r²SCAN predicts that SnMnBO4 in Pnma has a magnetic moment of 0.57 μ_B/atom.

r²SCAN gives Sc3InAlN5 in R3m (+1% biaxial strain in the (0001) plane) an electron effective mass of 0.44 m_e.

GW (G0W0 from PBE) gives hafnium silicate in Cmmm a calculated direct band gap of 3.753 eV.

r²SCAN gives bcc barium an a-axis lattice constant of 5.061 Å, a density of 3.518 g/cc and an average nearest-neighbor distance of 4.383 Å. When it is measured, a = 5.02 Å (bcc) and the density is 3594 kg/m³ (293 K).

PBE+D3(BJ) predicts that TaWMo2Se8 in Pmm2 (ε_biax = +2% in the (010) plane) has an atomic volume of 20.7 A^3/atom.

DFT-LDA predicts that CuSn5O6 in P4mm (ε_biax = +2.4% in the (001) plane) has a calculated energy gap of 0.00 eV.

r²SCAN gives CsSnClIBr in P4/mmm ([100] axis strained by +2.4%, remaining dimensions unchanged) (remark: doubtful) a total energy per atom referenced to zero strain of 2.929 meV/atom.

GGA-PBEsol gives Ge2SSe3 in C2 an electron effective mass of 0.92 m_e.

PBE+D3(BJ) gives InGaS2 in P-6m2 an atomic volume of 23.6 A^3/atom.

GGA-PBE gives TaTi3Si4 in Pm (remark: doubtful: it includes the strain energy of another functional's geometry) an E_form of -0.69 eV per atom.

MACE-MPA-0 (machine-learned potential) gives MgAg4Cd2Sn in R-3m a lowest zone-center optical phonon frequency (negative if imaginary) of 32.96 1/cm.

GGA-PBEsol gives B2 CoGa in Pm-3m an atomic volume of 11.5 A^3/atom. Experiment gives it a volume of 11.98 Å³/atom (diffraction).

GGA-PBEsol gives alpha-cristobalite silica in P41212 ((001) in-plane biaxial strain of +3.6%, no out-of-plane cell relaxation) an average nearest-neighbor distance of 1.619 Å, a shortest Si–neighbor distance in the first coordination shell of 1.619 Å and a first-shell Si bond distance (max.) of 1.619 Å.

GGA-PBE predicts that CoCuSi2 in Pmn21 (ε_biax = -1.5% in the (100) plane) has a mean density of states in a window of roughly ±0.2 eV centred on EF of 0.356 states/eV per atom and a total energy per atom referenced to zero strain of 2.953 meV/atom.

GGA-PBEsol predicts that wurtzite aluminum antimonide ((10-10) in-plane biaxial strain of +2%, no out-of-plane cell relaxation) has a calculated energy gap of 0.90 eV. In the lab, unstrained AlSb (F-43m) shows a band gap of 1.58 eV (indirect).

MACE-MPA-0 (machine-learned potential) predicts that NiH in Fm-3m has a G_Hill of 59.33 GPa, a Young's modulus (Voigt–Reuss–Hill average) of 161.3 GPa, an elastic stiffness constant C11 of 245.7 GPa, an elastic stiffness constant C12 of 163.5 GPa, an elastic stiffness constant C44 of 75.90 GPa and a VRH Poisson's ratio of 0.359.

MS2 gives CdPbP2 in P-4m2 (P = 2 GPa) an atomic volume of 26.3 A^3/atom.

r²SCAN predicts that HfV2TiSi8 in Cm (ε_biax = -0.5% in the (001) plane) has an atomic volume of 14.0 A^3/atom.

r²SCAN gives HfZrTi2O8 in P2 a calculated direct band gap of 3.296 eV.

GGA-PBE gives LaTaO4 in P-4m2 (at 4.5 GPa) a calculated energy gap of 2.00 eV.

GGA-PBE predicts that cubic perovskite cesium calcium chloride in Pm-3m (ε_biax = +3% in the (110) plane) has a total energy per atom referenced to zero strain of 7.538 meV/atom and a half-trace of the in-plane stress tensor (compression negative) of 1.177 GPa.

PET-OMat-S (machine-learned potential) gives alpha-nickel(II) sulfide in P63/mmc a lowest zone-center optical phonon frequency (negative if imaginary) of 99.97 1/cm.

rSCAN predicts that WC-type molybdenum mononitride (ε_biax = +0.8% in the (0001) plane) has a mean density of states in a window of roughly ±0.2 eV centred on EF of 0.538 states/eV per atom, a mean Fermi speed of 6.351 10⁵ m/s, a total energy per atom referenced to zero strain of 2.527 meV/atom and a half-trace of the in-plane stress tensor (compression negative) of 5.194 GPa.

B3LYP gives K3ScCl6 in Fm-3m a calculated direct band gap of 5.920 eV.

rSCAN predicts that Pb2V2Te5 in P-3m1 has a mean density of states in a window of roughly ±0.2 eV centred on EF of 0.585 states/eV per atom, a degree of spin polarisation around EF of 86.38 % and a largest local magnetic moment (spin contribution) of 2.318 μB.

GGA-PBE predicts that hexagonal close-packed nickel has a lowest zone-center optical phonon frequency (negative if imaginary) of 131.1 1/cm.

GGA-PBE gives matlockite-type SrFCl in P4/nmm (remark: without LO-TO splitting) a highest Γ-point phonon frequency of 313 1/cm.

r²SCAN predicts that SrPbTi2O6 in P4/mmm (ε_biax = -1.2% in the (001) plane) (remark: doubtful) has an electron effective mass of 0.66 m_e.

GGA-PBE predicts that Sn3Si4Ge7 in R3m (+0.8% biaxial strain in the (0001) plane) has an εzz (z normal to the (0001) plane) of -0.296 %.

GGA-PBEsol gives VNbC2 in P-6m2 a mean density of states in a window of roughly ±0.2 eV centred on EF of 0.589 states/eV per atom, a mean Fermi speed of 4.334 10⁵ m/s, a free-carrier plasma energy averaged over all directions of 5.405 eV, a bare in-plane plasma frequency ωp,ab of 4.671 eV, an ωp ∥ c of 6.635 eV and a bulk resistivity × MFP, directional mean of 8.227 10⁻¹⁶ Ω m².

HSE06@PBE predicts that In3AlO6 in R3 has a calculated direct band gap of 3.167 eV.

GGA-PBE gives CuGaW2O8 in P2 (remark: doubtful) a directional harmonic mean hole mass ⟨1/mh*⟩⁻¹ of 3.302 m_e.